Computed values

HfAlC2 (P4/mmm) was studied in hybrid DFT (HSE06), where its density of states N(E) averaged over approximately E<sub>F</sub> ± 0.2 eV equals 0.429 states/eV per atom.

orthorhombic LaPt<sub>2</sub>Zn<sub>2</sub> (#69) was studied in r2SCAN+D3(BJ), where its density of states N(E) averaged over approximately E<sub>F</sub> ± 0.4 eV equals 0.438 states/eV per atom.

Co4Rh (I4/m) (+1% biaxial strain in the (001) plane) was studied in PBEsol+SOC, where its total magnetic moment per atom equals 1.5 μB per atom.

Within DFT (r2SCAN), cubic Zr<sub>3</sub>MnO (#221) (-1% strain applied along the [110] axis) is found to have a cell volume per atom of 18 Å³ per atom.

Within PBEsol+D3, CsSnCl2Br (Cm) is found to have a K<sub>0</sub> of 31 GPa.

Within DFT (r2SCAN), triclinic Ag<sub>2</sub>HgSnS<sub>2</sub>TeSe (#1) is found to have a density of 6.078 g/cm^3, a mean nearest-neighbor separation of 2.539 Å, a lattice constant a of 5.961 Å, a lattice parameter b of 5.998 Å, a c lattice constant of 7.434 Å and a mean nearest-neighbour (NN) distance of selenium for a coordination number of 4 of 2.660 Å.

Within DFT (PBEsol), cubic ordered Ba<sub>0.75</sub>Sr<sub>0.25</sub>O (#221) (remark: doubtful: the cell and its end members may not have kept one structure) is found to have an alloy formation enthalpy from the Fm-3m parent compounds BaO and SrO of 31.95 meV per atom.

Within DFT (r2SCAN), tetragonal zircon bismuth vanadate (biaxially strained by +2.25% in the (001) plane) is found to have a cell volume per atom of 15 Å³ per atom. Experiment gives unstrained BiVO4 (I41/amd) a volume of 14.63 Å³/atom (diffraction).

Within DFT (PBEsol), triclinic MnCr<sub>2</sub>Se<sub>4</sub> (#2) (-3% biaxial (001) strain at constant perpendicular cell length) is found to have a mean nearest-neighbor separation of 2.453 Å, a shortest bond length from Mn to its first coordination sphere of 2.493 Å and a longest Mn–neighbour distance in the first coordination sphere of 2.573 Å.

Within PET-MAD-S 1.6 (machine-learned potential), MgHgTe2 (P3m1) is found to have a heat of formation of -0.6 eV per atom.

Within PET-OMat-S (machine-learned potential), tetragonal KCoO<sub>2</sub> (#129) (biaxially strained by -2% in the (001) plane) (remark: not the ground state) is found to have a lowest optical phonon frequency at Γ (imaginary shown as negative) of 98.83 cm⁻¹.

trigonal Se (P3121) (+1% uniaxial strain along [0001]) was studied in r2SCAN+rVV10, where its ΔE vs. the undeformed cell equals 0.508 meV per atom and its uniaxial normal stress (compression negative) equals 0.615 GPa.

Within hybrid DFT (HSE06), tetragonal SrCaZnN<sub>2</sub> (#107) is found to have a computed E<sub>g</sub> (direct) of 1.732 eV.

Within SevenNet-0+D3(BJ) (machine-learned potential), tetragonal LuSc<sub>3</sub>S<sub>4</sub>F<sub>4</sub> (#107) (+2.25% biaxial (110) strain at constant perpendicular cell length) is found to have a ΔE vs. the undeformed cell of 11.18 meV per atom and an average of the two in-plane principal stresses (tension taken as positive) of 5.243 GPa.

Within r2SCAN+rVV10+SOC, Ir2TiAl4 (R-3m) (on the lattice of Ir2CuAl4) is found to have a density of states N(E) averaged over approximately E<sub>F</sub> ± 0.2 eV of 0.288 states/eV per atom.

RbMgAgTe2 (I-4m2) (+1% uniaxial strain along [001], other dimensions held) was studied in mBEEF, where its ΔE vs. the undeformed cell equals 0.303 meV per atom and its uniaxial normal stress (compression negative) equals 0.333 GPa.

monoclinic InAl<sub>2</sub>P<sub>2</sub>Sb (#8) (+1.2% strain applied along the [100] axis) was studied in DFT (r2SCAN), where its ΔE vs. the undeformed cell equals 1.337 meV per atom and its uniaxial normal stress (compression negative) equals 1.446 GPa.

Within DFT (PBEsol), RuRh3 (P4/mmm) is found to have a lowest optical phonon frequency at Γ (imaginary shown as negative) of 147.0 cm⁻¹, a phonon-limited basal-plane resistivity at 300 K of 6.665 μΩ cm, a ρ<sub>ph</sub>(300 K) along c of 7.537 μΩ cm, an e-ph coupling constant of 0.466 and an electron mean free path (EMFP) at 300 K of 6.229 nm.

Within DFT (PBEsol), tetragonal Rb<sub>2</sub>NaInF<sub>6</sub> (#87) is found to have a lattice constant a of 6.136 Å, a c lattice constant of 8.699 Å, a density of 4.287 g/cm^3 and a mean nearest-neighbor separation of 2.279 Å.

Within CAM-B3LYP, tetragonal FrNaTe (#129) is found to have a computed band gap of 4.9 eV.

triclinic K<sub>6</sub>B<sub>2</sub>Sb<sub>3</sub>As (#1) was studied in DFT (PBEsol), where its one-third of the trace of the high-frequency dielectric tensor equals 5.537 and its n<sub>avg</sub> (long-wavelength limit, mean over directions) equals 2.353.

Within DFT-LDA, rhombohedral YCoF<sub>6</sub> (#148) (at the lattice parameters of InCoF<sub>6</sub>) is found to have a density of states N(E) averaged over approximately E<sub>F</sub> ± 0.2 eV of 0.963 states/eV per atom, an electron spin polarization in an energy window around E<sub>F</sub> of -99.82 % and a highest spin magnetic moment among all atomic sites of 3.090 Bohr magnetons.

Within DFT (r2SCAN), MgSc2Pd3 (P4/mmm) is found to have a lowest optical phonon frequency at Γ (imaginary shown as negative) of 81.86 cm⁻¹.

rhombohedral Sr<sub>2</sub>CuSi (#160) (at the lattice parameters of Sr<sub>2</sub>CuGa) was studied in hybrid DFT (HSE06), where its density of states N(E) averaged over approximately E<sub>F</sub> ± 0.2 eV equals 0.472 states/eV per atom, its electron spin polarization in an energy window around E<sub>F</sub> equals 15.71 % and its highest spin magnetic moment among all atomic sites equals 0.057 Bohr magnetons.